First-principles data

| compound | space group | theory | average volume per atom [A^3/atom] | experimental value |
|---|---|---|---|---|
| Sc4In3AlN8 | Cm, #8 | PET-MAD-S 1.6+D3(BJ) (machine-learned potential) | 11.3 | - |
| Be3Ga | P-6m2, #187 | r2SCAN meta-GGA | 11.1 | - |
| AuSn2 | Pbca, #61 | PET-OMAD-S (machine-learned potential) | 23.9 | volume 23.72 Å³/atom (diffraction) |
| GeSn2S3Se3 | Cm | rev-vdW-DF2 | 23.5 | - |